SnSiGe2 (space group Pm, No. 6), under +4.5% shear between [001] and [010] | HSE06 | calculated min. direct gap 0.441 eV
Cd5ZnSSe5 (space group Pm, No. 6) | PBE0@PBE | calculated min. direct gap 2.099 eV
AlCl3 (space group C2/m) | PBE0 | calculated min. direct gap 7.422 eV
orthorhombic LiMgN, (100) plane strained biaxially by -4.5% | LDA | calculated min. direct gap 2.104 eV; vs measured: unstrained LiMgN (alloy, Fm-3m): band gap = 3.3 eV
Al2SeS (space group P63mc) | HSE06 | calculated min. direct gap 3.135 eV
ScPb2TaO6 (space group Pmm2, No. 25), -2% strain applied along the [001] axis | PBEsol | calculated min. direct gap 2.646 eV
HfZrSiGeO8 (space group I-4m2, No. 119), +3% strain applied along the [110] axis | HSE06@PBE | calculated min. direct gap 6.592 eV
TiSiC2 (space group R3m), on the lattice of HfSiC2 | GW (G0W0@PBE) | calculated min. direct gap 1.928 eV
CuAlTe2 (space group P3m1, No. 156), (0001) plane strained biaxially by -2% | PBE0 | calculated min. direct gap 0.859 eV; vs measured: unstrained CuAlTe2 (chalcopyrite, I-42d): band gap = 2.06 eV (300 K)
Ga2ScB3N6 (space group R3, No. 146), at p = 3 GPa | mBJ | calculated min. direct gap 2.629 eV
Zn4GeSi3N8 (space group P-4), +1.6% biaxial strain in the (110) plane, other dimensions held | mBJ | calculated min. direct gap 3.803 eV
InB2N3 (space group C2/m, No. 12) | r²SCAN | calculated min. direct gap 0.417 eV
ZrSnO4 (space group Cmmm, No. 65), (010) plane strained biaxially by -2% | GW (G0W0@LDA) | calculated min. direct gap 4.283 eV
WMoS3Se (space group Cm, No. 8), under +6.75% shear between [001] and [010] | PBE0@PBE | calculated min. direct gap 2.830 eV
Sn3GeO4 (space group Cm, No. 8) | HSE06@PBE | calculated min. direct gap 2.566 eV
MgZn2O3 (space group P3m1, No. 156) | LDA | calculated min. direct gap 1.107 eV; vs measured: MgZn2O3 (alloy, P63mc): band gap = 3.99 eV (film, optical transmission)
ScAlN2 (space group P3m1, No. 156) | LAK | calculated min. direct gap 3.798 eV
LaYO3 (space group P3m1, No. 156) | HSEsol | calculated min. direct gap 5.912 eV
Si2N2O (space group Cmc21, No. 36), -1% strain applied along the [100] axis | PBEsol | calculated min. direct gap 4.910 eV
3R-WS2, at p = 3 GPa | HSE06@PBE | calculated min. direct gap 2.539 eV; vs measured: WS2 (3R, R3m) at ambient pressure: smallest direct gap = 2.06 eV (77 K, A exciton transition energy, exciton binding not added)
CsNaCl2 (space group R-3m), +3% biaxial strain in the (0001) plane | HSE06@PBE | calculated min. direct gap 5.749 eV
KS (space group P-62m) | HSE06@PBE | calculated min. direct gap 2.869 eV
Cs2ScTlCl6 (space group Fm-3m) | PBE | calculated min. direct gap 3.289 eV
Mg3CdSe4 (space group P-43m, No. 215) | PBEsol | calculated min. direct gap 1.795 eV